At the r²SCAN level, Hg₆PF₉Te₄ in No. 148 shows a formation energy of -1.50 eV per atom.

At the r²SCAN+rVV10 level, Lu4PbC2Sb in P-6m2 shows a formation energy of -0.79 eV per atom.

According to r²SCAN, GaPt₃ in No. 127 has a formation energy of -0.48 eV per atom. When GaPt3 (Pm-3m) is measured, the formation enthalpy is -165 kJ/mol (powder, direct synthesis calorimetry at 1373 K).

At the r²SCAN+rVV10 level, HgAg₂I₄ in No. 121 shows a formation energy of -0.29 eV per atom.

At the r²SCAN level, InAg₅Sr in No. 119 shows a formation energy of -0.20 eV per atom.

At the r²SCAN level, Ta2O5 in C2/c shows a formation energy of -3.09 eV per atom. When Ta2O5 (phase not stated) is measured, the formation enthalpy is -2060 kJ/mol.

According to r²SCAN+U, VOF in No. 31 has a formation energy of -2.85 eV per atom.

According to r²SCAN, ordered Rb₀.₅K₀.₅Br₃ in No. 10 has a formation energy of -1.04 eV per atom.

According to r²SCAN, Fe₃Ti₃BP₂ in No. 189 has a formation energy of -0.88 eV per atom.

According to r²SCAN, LiNbRhTl in F-43m has a formation energy of -0.22 eV per atom.

At the r²SCAN level, LaFrO₂ in No. 166 shows a formation energy of -2.73 eV per atom.

According to rev-vdW-DF2, TlPbSeF in R3m has a formation energy of -1.14 eV per atom.

At the r²SCAN+U level, Li3CrF6 in Fm-3m shows a formation energy of -2.95 eV per atom.

According to r²SCAN, CuSrLi₃N₂ in No. 109 has a formation energy of -0.49 eV per atom.

According to r²SCAN, SnIn₂La in No. 123 has a formation energy of -0.60 eV per atom.

According to r²SCAN+rVV10, Ni6HgIn5 in Pmmm has a formation energy of -0.15 eV per atom.

At the r²SCAN+rVV10 level, BeICl in No. 142 shows a formation energy of -1.17 eV per atom.

At the r²SCAN level, MnHfP₂ in No. 164 shows a formation energy of -0.99 eV per atom.

At the r²SCAN level, FeTlSe₂ in No. 12 shows a formation energy of -0.49 eV per atom.

According to r²SCAN, RbBrF₆ in No. 148 has a formation energy of -1.58 eV per atom.

At the r²SCAN+D3 level, NaNH₂ in No. 15 shows a formation energy of -0.43 eV per atom. Measurements on NaNH2 (Fddd) find a formation enthalpy of -28.4 kcal/mol (298 K).

According to optB86b-vdW, WI2F6 in Cmmm has a formation energy of -2.14 eV per atom.

At the r²SCAN level, YTaB4 in Cmmm shows a formation energy of -0.69 eV per atom.

According to r²SCAN, NaSi₂BO₆ in No. 88 has a formation energy of -2.78 eV per atom.